Computed values

crystal & space group & case & experiment & theory & remark & result \\
\hline
In$_3$AlGa$_2$S$_3$Se$_3$ & - & freestanding sheet & - & GGA-PBEsol & doubtful & ionization potential 5.59 eV \\
ZnSnAsSb & R3m & neutral As-on-Sn antisite, 28-atom cell & - & GGA-PBE & - & electronic DOS in a window of about ±0.4 eV centered on the Fermi energy 0.133 states/eV per atom \\
SiTiN2 & R-3m & (11-20) surface, 4.2 Å film & - & GGA-PBE & - & nearest-neighbor distance averaged over all atoms 1.978 Å; film thickness (nucleus to nucleus) 2.746 Å; minimum interatomic distance 1.929 Å \\
In3GaP4 & Amm2 & - & - & MACE-MPA-0 (machine-learned potential) & - & enthalpy of formation -0.26 eV per atom \\
WMoS$_2$Te$_2$ & #8 & freestanding sheet, 2 layers & - & r²SCAN+D3(BJ) & doubtful & electron affinity (EA) 3.28 eV \\
Mg$_2$Cd$_2$ZnHg$_3$Te$_8$ & #8 & - & - & GGA-PBEsol & - & ΔE$_{mix}$ vs. Pmm2 MgCdHg$_2$Te$_4$ and Pmm2 MgCdZn$_2$Te$_4$ 1.009 meV atom⁻¹ \\
W2MoGe2Si4 & Fmm2 & neutral Si vacancy (next to 2 Ge, 3 Mo, 3 Si and 2 W), 27-atom cell & - & LAK & - & electronic DOS in a window of about ±0.4 eV centered on the Fermi energy 0.338 states/eV per atom \\
Y2ScAl2In3N8 & Cmm2 & - & - & GGA-PBE & - & average distance between Al and its 6 nearest neighbours 2.214 Å \\
Ga2AlNP2 & Imm2 & (100) surface, 5.4 Å film & - & GGA-PBE & - & electron affinity (EA) 4.78 eV \\
PbSnSe$_2$ & #166 & (11$\bar{2}$0) slab, 4.3 Å film & - & GGA-PBEsol & - & calculated band gap 1.21 eV \\
Pd2As & P31m & - & - & r²SCAN & - & electronic DOS in a window of about ±0.4 eV centered on the Fermi energy 0.502 states/eV per atom \\
Au & - & (111) slab, 7.1 Å film & Au (Fm-3m): mean surface energy = 1.39 J/m² (at melting point) & PBEsol+D3(BJ) & doubtful: it includes the strain energy of another functional's geometry & surface energy per unit area 1.76 J/m^2 \\
BaSrTi$_2$O$_6$ & #99 & neutral O vacancy (site 4 of 4), 30-atom cell & - & GGA-PBEsol & doubtful: the moment doesn't fit the electron count, so bands are partly filled on this k-mesh & net spin magnetic moment per cell 1.069 μB; maximum local spin moment 0.117 μB \\
ZnO & - & (10$\bar{1}$0) slab, 8.5 Å film & - & GGA-PBE & - & surface energy per unit area 0.85 J/m^2 \\
WAs$_2$ & #12 & (100) slab, 8.0 Å film & - & r²SCAN & - & workfunction 4.73 eV \\
CdS & - & (11$\bar{2}$0)-oriented film, about 8 Å thick & - & GGA-PBE & - & ionization potential 6.13 eV \\
Cr$_2$AlAs & #4 & - & - & GGA-PBEsol & - & magnetic moment 0.23 μB per atom \\
Nb$_6$BiSb & #200 & Sn-for-Sb substitution, 1 in 4 & - & GGA-PBE & doubtful & electronic DOS in a window of about ±0.4 eV centered on the Fermi energy 0.614 states/eV per atom \\
AgCuS & Pnma & - & AgCuS (room-temperature orthorhombic (beta), Cmc21): band gap = 0.9 eV (optical diffuse reflectance) & GGA-PBE & - & calculated E$_g$ (direct) 0.544 eV \\
W$_3$Mo$_2$ & #69 & - & - & PET-MAD-S 1.6 (machine-learned potential) & - & cell volume per atom 15.9 A^3/atom \\
GeSb2Se2Te2 & R3m & sheet, 1 layer & - & rev-vdW-DF2 & - & nearest-neighbor distance averaged over all atoms 2.873 Å; thickness d from the bottommost to the topmost atom 10.83 Å; unit-cell edge length a 4.109 Å \\
Zn$_3$Cd$_5$S$_4$Se$_2$Te$_2$ & #8 & - & - & GGA-PBEsol & - & ΔE$_{mix}$ vs. Pm Cd$_4$S$_2$SeTe and Pm Zn$_4$S$_2$SeTe 7.388 meV atom⁻¹ \\
Sb$_2$SeTe$_2$ & #160 & freestanding sheet, 2 layers & - & HSE06@PBE & doubtful & ionization potential 5.33 eV \\
rock-salt AlN & - & (001) slab, 8.1 Å film & - & rVV10 & - & surface energy per unit area 1.54 J/m^2 \\
PtPb & - & (10$\bar{1}$0)-oriented film, about 11 Å thick, with Bi for the outermost Pb & - & GGA-PBEsol & doubtful: the k-mesh, or the interpolation on it, may be too coarse & electronic DOS in a window of about ±0.2 eV centered on the Fermi energy 0.521 states/eV per atom \\
InGa5P3SbAs2 & Pm & - & - & GGA-PBEsol & - & average distance between As and its 4 nearest neighbours 2.483 Å; average distance between Sb and its 4 nearest neighbours 2.586 Å \\
HgMg$_4$S$_5$ & #8 & P-for-S substitution (site 2 of 5), 1 in 15 & - & r²SCAN & doubtful: the moment doesn't fit the electron count, so bands are partly filled on this k-mesh & net spin magnetic moment per cell 0.555 μB; maximum local spin moment 0.109 μB \\
hexagonal Pd$_2$Ge & #189 & - & - & GGA-PBE & - & electronic DOS in a window of about ±0.4 eV centered on the Fermi energy 0.231 states/eV per atom \\
Ga3AlN2P2 & Cm & - & - & r²SCAN+D3(BJ) & - & calculated E$_g$ (direct) 0.833 eV \\
corundum-type In2O3 & R-3c & (0001) surface, 7.3 Å film & bulk In2O3 (bixbyite, Ia-3): optical gap = 3.71 eV & TPSS & - & calculated E$_g$ (direct) 1.699 eV \\
BiSb$_3$SeTe$_5$ & #8 & I-for-Se substitution, 1 in 4 & - & PBE+D3(BJ) & - & unit-cell edge length a 7.431 Å; b lattice parameter 4.291 Å; lattice constant c 19.95 Å; mean distance between the dopant and its 6 nearest neighbours 3.205 Å; per-atom volume change ΔV/V$_0$ 1.506 % \\
Fe$_3$Pt$_4$Ni$_5$ & #47 & - & - & DFT-LDA & doubtful: it includes the strain energy of another functional's geometry & enthalpy of formation -0.11 eV per atom \\